Computed values

Calculations on hexagonal Pd2Sn3 (P63/mmc, #194) (-4.5% biaxial strain in the (10-10) plane) with r2SCAN yield an electronic DOS in a window of about ±0.2 eV centered on the Fermi energy of 0.294 states/eV per atom, an E_strained − E_unstrained of 34.43 meV atom⁻¹ and an average in-plane stress (tensile positive) of -5.743 GPa.
With MS2, we obtain for tetragonal PtCu3 (P4/nmm, #129) an electronic DOS in a window of about ±0.2 eV centered on the Fermi energy of 0.512 states/eV per atom.
With HSE06, we obtain for tetragonal Nb4MnCrB4 (P4/m, #83) an electronic DOS in a window of about ±0.2 eV centered on the Fermi energy of 0.198 states/eV per atom, a G_VRH of 220.0 GPa, a VRH-averaged elastic modulus E of 524.5 GPa, a single-crystal elastic constant C11 of 554.5 GPa, a single-crystal elastic constant C12 of 130.3 GPa and a single-crystal elastic constant C13 of 160.7 GPa.
With LDA+SOC, we obtain for YbMn2Ge2 (I4/mmm) (+1.6% biaxial strain in the (001) plane) (remark: not the ground state; 4f moments left out) an electronic DOS in a window of about ±0.2 eV centered on the Fermi energy of 0.809 states/eV per atom, a largest on-site spin moment of 2.382 μ_B and a magnitude of the largest atomic orbital magnetic moment of 0.022 μ_B. Measurements on unstrained YbMn2Ge2 (I4/mmm) find an ordered moment of 3.03 μB (powder, for Mn, 10 K, neutron diffraction).